Simulation summary

With r²SCAN, we obtain for the (11-20) surface of MgCd₇O₈ in P-6m2 a surface energy per unit area of 0.94 J/m².
With HSE06, we obtain for MnSnF₆ in R-3 a calculated bandgap energy of 3.96 eV.
With Eliashberg theory (on r²SCAN's linear response, with PBEsol's spin-orbit correction), we obtain for SnSbTe3 in R3m an electronic heat capacity coefficient calculated with r2SCAN, after any correction for spin-orbit interaction of 11.31 mJ/(mol K²), an anisotropic Eliashberg Tc (r2SCAN, with any spin-orbit correction) of 2.6 K, a λ of 0.78, a Tc (isotropic Migdal–Eliashberg) of 2.5 K, a spread of the SC gap Δ(k) over the FS (r2SCAN, incl. any SOC correction) of 40 % and a clean-limit λL (r2SCAN, SOC-corrected where applicable) of 100 nm.
With HSE06, we obtain for CsLuCdTe₃ in Cmcm a calculated bandgap energy of 2.19 eV.
With r²SCAN, we obtain for the (20-1) surface of Pt₅B₂ in C2/c an electron work function of 5.58 eV.
Calculations on BaSiN₂ in Cmce with AMSET without the carriers' screening of phonons (r²SCAN's bands fitted to HSE06's, with spin-orbit coupling) yield an AMSET-calculated hole mobility μh at 600 K of 3 cm² V⁻¹ s⁻¹, a maximum p-type power factor at 600 K from AMSET of 3.8 μW/(cm K²), a p-type Seebeck coefficient S (10¹⁹ cm⁻³, 600 K, AMSET) of 440 uV/K, a ZT_max (p-type, T = 600 K, κph assumed) of 0.19, a hole drift mobility along the second-best axis at T = 600 K from AMSET of 3 cm² V⁻¹ s⁻¹ and an inverse hole lifetime due to polar phonons in the impurity-free crystal at 600 K of 466.4 per ps.
Calculations on Cu₂HgGeSe₂S₂ in C2 with HSE06 yield a calculated min. direct gap of 0.82 eV, a ρ_calc of 5.94 g cm⁻³ and a decomposition energy (negative if stable) of 10 meV atom⁻¹.
Calculations on Zr3In in P4/mmm with r²SCAN+rVV10 yield a calculated bandgap energy of 0.00 eV.
With r²SCAN, we obtain for Zn₂WO₄ in Imm2 a V/N of 11.1 A^3/atom.
With r²SCAN+rVV10, we obtain for LaNiCl in P-3m1 a formation enthalpy of -1.40 eV atom⁻¹.
Calculations on Ta₇Fe₆ in R-3m with r²SCAN+rVV10 yield a maximum on-site magnetic moment of 2.25 μB, a μ_0M_s of 0.00 T, a Fermi-level spin polarization magnitude of 0.00 % and a magnetic energy difference ΔE = E_other − EFM (lowest-energy other order) of -41 meV per magnetic atom.
Calculations on CuVO4 in Imma with r²SCAN+U+rVV10 yield a V/N of 10.6 A^3/atom.
Calculations on chalcopyrite-ordered Ga₂SbAs with r²SCAN+rVV10 yield a net spin moment of 0.00 Bohr magnetons per atom.
Calculations on Cd2OS in I-42d with r²SCAN yield a net spin moment of 0.00 Bohr magnetons per atom.
With r²SCAN, we obtain for the (001) surface of SrNi₂As₂ in I4/mmm (ISPIN = 1) a surface energy per unit area of 0.86 J/m².
With Boltzmann equation in the hybrid HSE06, we obtain for CuHg₂GaS₄ in I-4 a ratio of coherences' conductivity κC to total lattice thermal conductivity at room temperature (Boltzmann equation, HSE06) of 7.14 %, an anisotropy factor κ_lat(max)/κ_lat(min) at room temperature from the BTE with the HSE06 hybrid functional of 1.13, a κL along the lowest-κL direction (HSE06, 300 K) of 1.32 W/(m·K), an average phonon broadening relative to mode frequency at room temperature from the BTE with the HSE06 hybrid functional of 3.59 % and an average lattice thermal conductivity at room temperature from the Boltzmann transport equation (HSE06) of 1.43 W/(m·K).
With r²SCAN, we obtain for the (21-31) surface of YNi₅ in P6/mmm an electron work function of 4.09 eV.
Calculations on MgCd₂S₃ in Cmc2₁ with Boltzmann equation in r²SCAN yield an off-diagonal share of the lattice thermal conductivity at room temperature from r2SCAN Boltzmann transport of 1.24 %, a r2SCAN Boltzmann-transport lattice thermal conductivity anisotropy (highest/lowest direction) at room temperature of 1.19, a smallest eigenvalue of the κL tensor at room temperature (r2SCAN-BTE) of 6.34 W/(m·K), a mean phonon Γ/ω at room temperature (r2SCAN BTE) of 1.37 % and an average lattice thermal conductivity at room temperature (r2SCAN) of 6.9 W/(m·K).
With r²SCAN+rVV10, we obtain for Cd₂Sn₂AsP₃ in C2 a ρ_calc of 5.06 g cm⁻³, a decomposition energy (negative if stable) of 2 meV atom⁻¹ and an atomization energy per atom of 3.08 eV atom⁻¹.
Calculations on TmPtGe₂ in Immm with r²SCAN yield an Ep,mid/Ep,max of the three principal plasma energies of 0.79, a fraction of incident solar radiation absorbed by a flat surface of 49 %, a T_vis (daylight, 10 nm thick film) of 24 %, a plasmonic quality factor −ε1/ε2 at 633 nm of 0.00, a spectral reflectance at 633 nm of 49 % and an absolute reflectance anisotropy between polarizations at 633 nm of 12 points.
With r²SCAN, we obtain for Sc₅PS₄ in Immm a shear modulus of 63 GPa and a Young's modulus (Y) of 158 GPa.
With Boltzmann equation in the hybrid HSE06, with Zn's mass set to 28, we obtain for ZnBeSi₂N₄ in I-4 (temperature: 300, grain: 20, mass of: Zn, mass: 28.0) an orientationally averaged κph at room temperature from the BTE with HSE06 force constants and an artificial mass for one element of 79.25 W/(m·K), a lattice thermal conductivity along the most conductive direction at room temperature from the Boltzmann transport equation (HSE06, atomic mass of one element changed) of 90.56 W/(m·K), a smallest eigenvalue of κ_lat (HSE06, phonon BTE, T = 300 K, one element's mass altered) of 73.59 W/(m·K), a κph along the most conductive direction divided by κph along the least conductive at room temperature (Peierls–Boltzmann equation, HSE06, one element's mass artificially changed) of 1.23, an average isotopically pure lattice thermal conductivity at room temperature (BTE, HSE06, atomic mass of one element changed) of 83.10 W/(m·K) and a mean relative phonon linewidth at room temperature (BTE, HSE06, one element's mass changed) of 0.34 %.
With PBEsol, with the gap widened to HSE06's, we obtain for CuSi2P3 in Cc an ion-clamped dielectric constant (Eg increased to the HSE06 value) of 12.3 and a static dielectric constant ε0 with a scissor correction to the HSE06 gap of 13.8.
With r²SCAN+rVV10, from the Fermi surface, we obtain for CoIn₄ in Im-3m an average unscreened plasma frequency of 6.58 eV.
Calculations on Li₇NbO₆ in P1 with HSE06, of the electrons alone, at long wavelengths yield a birefringence of 0.030 and an optical index n of 1.807.
As measured, MgAl2O4 (Fd-3m) has a thermal conductivity of 15 W/(m K) (ceramic). Calculations on MgAl₂O₄ spinel in Fd-3m (temperature: 300) with PBEsol yield a largest principal value of the PBEsol BTE lattice thermal conductivity tensor at room temperature of 33.25 W/(m·K), a directionally averaged isotopically pure lattice thermal conductivity κ_lat at room temperature from the Boltzmann transport equation with the PBEsol functional of 33.63 W/(m·K), a PBEsol-BTE ratio of four-phonon to total scattering for heat-transporting modes at room temperature of 2.8 %, a thermal-conductivity-weighted median phonon mean free path Λ50 at room temperature (Boltzmann transport, PBEsol) of 84.5 nm, a κ_lat (a axis, 300 K, PBEsol BTE) of 33.25 W/(m·K) and a BTE-calculated LTC parallel to the b axis at room temperature using the PBEsol functional of 33.25 W/(m·K).
With Meep, on r²SCAN, we obtain for ErMn₆Ge₆ in P6/mmm an image contrast of the mask's dense lines of 92.8 % and a reticle-induced offset in best focus between two pitches of 7.9 nm.
Calculations on Lu₂AgHg in Fm-3m with PBEsol yield a formation enthalpy of -0.44 eV atom⁻¹.
Calculations on Zn₂TeS in R3m with a fit to the RPA's screening (on r²SCAN's bands) yield a screening parameter of 1.23 Å⁻¹.
In experiments on Mg2(BO3)F (Pnma), the volume is 9.69 Å³/atom (diffraction). With r²SCAN, we obtain for Mg₂(BO₃)F in Pnma a V/N of 9.7 A^3/atom.
With r²SCAN, we obtain for the (001) surface of Ir₂InB₂ in I4/mmm a surface energy per unit area of 1.24 J/m².
With Boltzmann equation in r²SCAN+U, we obtain for β-NiUO₄ an off-diagonal share of the phonon thermal conductivity at room temperature in an r2SCAN+U BTE calculation of 6.62 % and a mean fractional linewidth ⟨Γ/ω⟩ at room temperature from the r2SCAN+U phonon Boltzmann equation of 3.17 %.